Computed values

## Mn₃Zn₂O₈ (space group P4₃32)
r2SCAN meta-GGA results
cell volume per atom: 10.5 Å³ per atom

## AlBiSe₃ (space group Ama2)
HSE06+D3 results
cell volume per atom: 27.4 Å³ per atom

## AlMn₂CrB₄ (space group Pmmm), NM calculation
r2SCAN meta-GGA results
cell volume per atom: 8.3 Å³ per atom

## CrPt2 (space group I4/mmm)
OFR2 results
cell volume per atom: 14.2 Å³ per atom

## SnHgAg₂Se₄ (space group I4̄)
r2SCAN+rVV10 results
cell volume per atom: 27.7 Å³ per atom
experiment: SnHgAg2Se4 (Pmn21): volume = 27.13 Å³/atom (diffraction)

## Nb₅Ta₆ (space group C2/m)
r2SCAN meta-GGA results
cell volume per atom: 18.0 Å³ per atom

## Pb7Ni8FeI8O48 (space group P1)
r2SCAN meta-GGA results
cell volume per atom: 13.1 Å³ per atom

## U3NbC4 (space group Pm-3m)
optB86b-vdW results
cell volume per atom: 14.0 Å³ per atom

## Sn₃TiZr₁₂O₃₂ (space group I4̄3m)
r2SCAN meta-GGA results
cell volume per atom: 11.2 Å³ per atom

## maximum microcline (AlKSi₃O₈)
r2SCAN meta-GGA results
cell volume per atom: 14.0 Å³ per atom

## Ac₅Te₇ (space group C2/m)
r2SCAN+rVV10 results
cell volume per atom: 40.1 Å³ per atom

## LaRuGa3 (space group Pm-3m)
r2SCAN+rVV10 results
cell volume per atom: 18.8 Å³ per atom

## NbSi (space group Cmcm)
r2SCAN+rVV10 results
cell volume per atom: 15.3 Å³ per atom

## CoLaGeN (space group P4/nmm)
r2SCAN meta-GGA results
cell volume per atom: 15.9 Å³ per atom

## Sn₇Co₂Pr₃ (space group Cmmm)
r2SCAN meta-GGA results
cell volume per atom: 24.1 Å³ per atom

## HfSe₅ (space group Cmcm)
r2SCAN+D4 results
cell volume per atom: 26.3 Å³ per atom

## Tl4AgBr4F (space group Immm)
HSE06+D3 results
cell volume per atom: 30.7 Å³ per atom

## InBiS₂ (space group P2₁/m)
r2SCAN+rVV10 results
cell volume per atom: 26.4 Å³ per atom

## VTiC (space group Pnma)
r2SCAN meta-GGA results
cell volume per atom: 12.0 Å³ per atom

## Sn₂Au₄K (space group I4/mcm)
r2SCAN meta-GGA results
cell volume per atom: 23.7 Å³ per atom
experiment: Sn2Au4K (I-4c2): volume = 22.86 Å³/atom (diffraction)

## In₄Mg₇La₃ (space group Immm)
r2SCAN+rVV10 results
cell volume per atom: 26.2 Å³ per atom

## ZnRh₂W (space group P4/mmm)
r2SCAN meta-GGA results
cell volume per atom: 14.0 Å³ per atom

## La3AlC3 (space group Pnma)
r2SCAN meta-GGA results
cell volume per atom: 18.6 Å³ per atom

## Ba3AgN (space group P63/mmc)
r2SCAN meta-GGA results
cell volume per atom: 34.8 Å³ per atom

## Sr11GeV24O72 (space group Pm)
r2SCAN meta-GGA results
cell volume per atom: 12.5 Å³ per atom

## beta-Cu2V2O7 (space group C2/c)
r2SCAN meta-GGA results
cell volume per atom: 13.3 Å³ per atom
experiment: volume = 13.30 Å³/atom (diffraction)

## V5SiC2 (space group I4/mcm)
r2SCAN meta-GGA results
cell volume per atom: 10.6 Å³ per atom

## Au₂NdGe₂ (space group I4/mmm)
r2SCAN meta-GGA results
cell volume per atom: 20.4 Å³ per atom

## SrRh3Si2 (space group Imma)
r2SCAN meta-GGA results
cell volume per atom: 16.5 Å³ per atom

## UY₅N₆ (space group C2/m)
DFT (PBEsol) results
cell volume per atom: 14.1 Å³ per atom

## Pt₄BaGe₂ (space group P4₂/mnm)
r2SCAN+rVV10 results
cell volume per atom: 18.2 Å³ per atom

## Ta₃LuO₉ (space group P2₁/m)
r2SCAN+rVV10 results
cell volume per atom: 12.1 Å³ per atom